In the lab, Cu (Fm-3m) at ambient pressure shows a band gap of 0 eV (a metal, no gap). With BLYP, we obtain for Cu (No. 225) (at 3 GPa) a calculated band gap of 0.0 eV.
In experiments on HfSiO4 (amorphous), the band gap is 6.0 eV. Calculations on HfSiO4 (No. 3) with revTPSS yield a calculated band gap of 5.0 eV.
With HSE06@PBE, we obtain for a sheet of W2Mo2S5Se3 (+3.6% uniaxial strain in its plane, at right angles to a shortest lattice vector) a calculated band gap of 1.9 eV.
In experiments on SrHfO3 (cubic perovskite, Pm-3m), the band gap is 6.1 eV. With HSE06@PBE, we obtain for tetragonal SrHfO3 a calculated band gap of 6.0 eV.
Calculations on RbKAs2F12 (No. 2) with HSE06@PBE yield a calculated band gap of 7.8 eV.
In the lab, HfO2 (phase not stated) shows a band gap of 6.0 eV (gate dielectric). Calculations on cubic HfO2 with PBE0@PBE yield a calculated band gap of 6.3 eV.
Calculations on ScTaAs2I2 (No. 6) (at 1 GPa) with HSEsol yield a calculated band gap of 0.9 eV.
With PBEsol, we obtain for MgLa2O4 (No. 139) (-0.8% biaxial strain in the (001) plane) a calculated band gap of 2.3 eV.
Calculations on a free-standing 2D crystal of Mg2SnBr6 (-1.6% biaxial strain in its plane) with HSE03 yield a calculated band gap of 3.4 eV.
Calculations on Mo4S4Se3Te (No. 156) with TASK yield a calculated band gap of 0.0 eV.
In experiments on AlP (zincblende, F-43m) at ambient pressure, the band gap is 2.45 eV (298 K, indirect). With HSE06@PBE, we obtain for zinc-blende AlP (at 6 GPa) a calculated band gap of 2.2 eV.
Calculations on ZrVN2 (P-3m1) (-4.5% biaxial strain in the (0001) plane) with LDA yield a calculated band gap of 0.0 eV.
With r2SCAN, we obtain for Pb2HfSnO6 (No. 38) a calculated band gap of 2.8 eV.
With BLYP, we obtain for Ba2TiSnO6 (P4/mmm) (+2% biaxial strain in the (001) plane, other dimensions held) a calculated band gap of 0.5 eV.
Calculations on Sn2SiGeO8 (No. 44) with r2SCAN yield a calculated band gap of 2.5 eV.
Calculations on W2Mo2S3Se5 (No. 156) (+1.5% biaxial strain in the (0001) plane) with optB88-vdW yield a calculated band gap of 0.5 eV.